CaTa3ON5 [P32] by DFT-HSE06 => atomic volume 12.1 Å³/atom
LiY3S4 [Pm-3m] by DFT-r2SCAN => width of the transparency window above the lowest plasmon 1.91 eV, width of the photon-energy interval showing hyperbolic behaviour 0.00 eV, CIELAB chroma 61, L* 55, a* 30, color coordinate b* 53
triclinic Bi8 O28 Ti5 Zr3 [P1, no. 1] by r2SCANh, of the electrons alone, at long wavelengths => RI 2.325, double refraction 0.028
orthorhombic Ca1 Fe2 Na3 O12 P3 [Cmcm, no. 63] by r2SCAN+U, with HSE06's ε∞ => highest optical phonon frequency for q → 0 including the nonanalytic term 1161 cm^-1
hexagonal C1 Li1 Si1 [P6$_{3}$/mmc, no. 194], (0001) face by DFT-r2SCAN => specific surface energy 0.24 J m-2
CuZnAlWN4 [I-4] by DFT-HSE06 => net spin moment 0.00 μ_B/atom
Rb2Tl2PbO6 [C2/m] by DFT-r2SCAN => formation energy -1.12 eV per atom
orthorhombic Ge1 Pt1 S1 [Pca2$_{1}$, no. 29] by DFT-HSE06 => atomic volume 16.9 Å³/atom
orthorhombic Ir3 Lu1 Sc2 [Cmmm, no. 65], NM calculation by DFT-r2SCAN => mass density 13.51 g/cm³, cohesive energy 6.69 eV per atom, DOS at E$_{F}$ 0.245 per eV per atom
orthorhombic As2 Cu1 [Pca2$_{1}$, no. 29], temperature: 300 by derived from AMSET without the carriers' screening of phonons (r2SCAN's bands fitted to HSE06's, with spin-orbit coupling), and from the phonons' Boltzmann equation (r2SCAN) => dimensionless figure of merit at 600 K, optimised over electron concentration, with the phonon thermal conductivity scaled from 300 K 1.73
monoclinic Nb2 O11 Sr1 V2 [Cc, no. 9] by DFT-r2SCAN => formation energy -2.87 eV per atom
Ca2Ga3Si3O12F [P21/m] by r2SCAN, without spin-orbit coupling, over all directions => effective mass of electrons 0.46 m_0
rhombohedral Cu1 Ir1 Li1 Rh1 Sn2 Zr2 [R3m, no. 160], temperature: 600, bands: hse06, carriers: holes, doping: 19 by strained cells' levels (r2SCAN, without spin-orbit coupling) => hole deformation potential 1.5 eV
tetragonal Cu3 In1 S4 [I$\bar{4}$2m, no. 121] by DFT-r2SCAN => mass density 4.71 g/cm³, energy relative to competing phases 3 meV atom⁻¹, cohesive energy 3.71 eV per atom, DOS at E$_{F}$ 0.73 per eV per atom
orthorhombic As1 Cd1 Ge1 P1 [I2$_{1}$2$_{1}$2$_{1}$, no. 24] by Boltzmann equation in r2SCAN => off-diagonal share of κ$_{lat}$ at 300 K with the r2SCAN meta-GGA 1.00 %, r2SCAN Boltzmann-transport lattice thermal conductivity anisotropy (highest/lowest direction) at 300 K 1.10, lowest principal lattice thermal conductivity at 300 K from the phonon Boltzmann equation with r2SCAN force constants 7.91 W m-1 K-1, mode-averaged phonon linewidth normalized by frequency at 300 K with the r2SCAN meta-GGA 1.0 %, BTE-calculated mean phonon thermal conductivity κ$_{ph}$ at 300 K using the r²SCAN functional 8.31 W m-1 K-1
YNiSb [F-43m], temperature: 300 by Boltzmann equation in r2SCAN => directionally averaged lattice contribution to the thermal conductivity at 300 K (DFT, r2SCAN) 9.1 W m-1 K-1, lowest principal lattice thermal conductivity at 300 K from the phonon Boltzmann equation with r2SCAN force constants 9.09 W m-1 K-1, r2SCAN Boltzmann-transport lattice thermal conductivity anisotropy (highest/lowest direction) at 300 K 1.00, r2SCAN Boltzmann-equation mean phonon linewidth relative to frequency at 300 K 0.79 %, relative coherence contribution to the lattice thermal conductivity at 300 K (BTE, r2SCAN) 1.01 %; vs experimental value: thermal conductivity = 2.3 W/(m K) (300 K, lattice part)